When CsCl-type MgY is calculated with DFT (PBE), the density of states within about 0.2 eV of the Fermi level is 1.281 states/eV per atom, the mean Fermi velocity is 3.075 10⁵ m/s, the shear modulus (Hill average) is 21.25 GPa, the Young's modulus (Hill average) is 54.50 GPa, the elastic constant C11 is 52.97 GPa and the elastic constant C12 is 36.20 GPa. In the lab, MgY (Pm-3m) shows a shear modulus of 26.8 GPa (Voigt average from measured stiffnesses), a C11 of 53.3 GPa and a C12 of 36.4 GPa.
When trigonal Fe3Co10Mn [P3m1] is calculated with DFT (PBEsol), the formation energy is 0.04 eV per atom.
When trigonal CdBeSSe [P3m1] is calculated with r2SCAN+rVV10, the hole mass (harmonic mean over directions) is 0.435 m_e.
When rhombohedral MnBi2Se2Te2 [R3m] is calculated with DFT-LDA, the largest spin moment on one atom is 4.629 μB.
When trigonal AlGaAs2 [P3m1] is calculated with DFT (PBEsol) (remark: without LO-TO splitting), the highest zone-center phonon is 355 cm⁻¹.
We ran DFT (PBE) on a sheet of BiSbGa2Te6 (in-plane strain: +6%, biaxial) and found that its energy relative to the unstrained cell is 36.95 meV/atom and its mean in-plane stress, positive in tension is 2.846 N/m.
We ran HSE06@PBE on trigonal InGaAlP3 [P3m1] (+1.5% shear deformation between [0001] and [11-20]) and found that its theoretical band gap is 1.74 eV.
When rhombohedral ScBi2AlO6 [R3] is calculated with BLYP, the electron effective mass is 0.58 electron masses.
We ran HSE06+D3(BJ) on monoclinic ZnV2O6 [C2] (15 GPa) and found that its theoretical band gap is 3.41 eV. Experimentally, ZnV2O6 (C2) has an optical gap of 2.09 eV (from a Tauc plot for an indirect gap, at an unstated temperature, by diffuse reflectance, on a powder).
We ran DFT (PBE) on monoclinic BaSrCd4Sb4 [P2/m] and found that its volume is 32.4 Å³ per atom.
When tetragonal K3TaO8 [I-42m] is calculated with r2SCAN+D3(BJ)-ATM, the lowest optical phonon at the zone centre (negative if imaginary) is 45.81 cm⁻¹, the mean electronic relative permittivity is 2.630, the long-wavelength refractive index (mean over directions) is 1.622 and the birefringence (extraordinary less ordinary index) is 0.022.
When orthorhombic PbZnSSe [Pmm2] is calculated with DFT (PBE), the formation energy is -0.44 eV per atom.